Calculations on ZnAl3ZrN5 in P63mc with HSE06 yield a maximum directional lattice thermal conductivity κ_lat at room temperature (BTE with HSE06 force constants) of 39.53 W/(m·K).
Calculations on ZnBeTe2 in #115 with r2SCAN+rVV10 yield a calculated electronic band gap of 2.02 eV.
With r2SCAN, we obtain for CoRuSi2 in R3 a density ρ of 7.47 g/cc, a formation energy with respect to competing phases of 18 meV atom⁻¹, an atomization energy per atom of 5.64 eV atom⁻¹ and a DOS at the Fermi level of 0.08 per eV per atom.
With r2SCAN, we obtain for the (110) face of protoenstatite (magnesium metasilicate) a surface formation energy of 1.06 J/m2.
Calculations on Pd16Se7 in #217 with r2SCAN yield an atomic volume of 17.2 Å^3/atom.
With r2SCAN, we obtain for Rb2WO2F4 in #40 an atomic volume of 16.8 Å^3/atom.
With time-dependent r2SCAN, we obtain for ThP in Fm-3m a main peak position of the TDDFT energy-loss function of 16.6 eV.
With PBEsol, we obtain for Zr3O4 in #38 a compression modulus of 216 GPa.
With r2SCAN, we obtain for Ti4NbCN4 in #194 a G of 199 GPa and an E-modulus of 487 GPa.
With r2SCAN, we obtain for Sc2NS in R-3m a magnetic moment per atom of 0.00 Bohr magnetons per atom.
With HSE06+D3, of the electrons alone, at long wavelengths, we obtain for WS2 in P63/mmc a birefringence magnitude of 1.116 and an optical refractive index of 3.298. Measurements on it find a size of the birefringence of 1.31 (roughly, optically negative, for light of 1,550 nm, by spectroscopic ellipsometry, on exfoliated multilayer flakes) and a refractive index of 2.44 (layered, uniaxial, at 1550 nm, along c, spectroscopic ellipsometry).
With r2SCAN+rVV10, we obtain for ordered Hg0.5Cd0.5Se in #115 a density ρ of 6.81 g/cc, a formation energy with respect to competing phases of 17 meV atom⁻¹ and an atomization energy per atom of 2.33 eV atom⁻¹.
With DD-RSH-CAM with spin-orbit coupling, we obtain for lead tellurite in #76 a calculated minimum direct energy gap less the fundamental gap with the dielectric-dependent range-separated hybrid DD-RSH-CAM of 0.18 eV.
With HSE06, we obtain for CaAlNbO5 in #9 a calculated smallest direct gap of 4.90 eV and a calculated energy gap including spin-orbit interaction of 4.85 eV.
Calculations on SrCa3Al6O12 in R3m with r2SCAN, at 300 K with vibrations yield an equilibrium volume at room temperature (r2SCAN + phonons) of 17.09 Å^3/atom.
Calculations on ordered Rb0.75K0.25GaO2 in #19 with r2SCAN+rVV10 yield a ΔH_f of -2.06 eV atom⁻¹.
With r2SCAN+U, we obtain for Li5Cu(PO4)2 in Pm a magnetic moment per atom of 0.00 Bohr magnetons per atom.
With r2SCAN, we obtain for Zr4MoN2 in I4/mmm a magnetic moment per atom of 0.00 Bohr magnetons per atom.
With r2SCAN, we obtain for Hf6CCl12 in #148 a compression modulus of 30 GPa.
With r2SCAN, we obtain for the Pd2H3(10-10) surface in #167 a surface formation energy of 0.47 J/m2.
Calculations on the (310) surface of In5F12 in Im-3 with r2SCAN+rVV10 yield a surface formation energy of 0.31 J/m2.
With PBE0, we obtain for Ca2Ti3O8 in #12 a magnetic moment per atom of 0.00 Bohr magnetons per atom.
With HSE06+D3, we obtain for BaAg2Se2 in #62 an atomic volume of 24.5 Å^3/atom.
Calculations on CoNi5H3 in #157 with r2SCAN yield a ΔH_f of 0.05 eV atom⁻¹.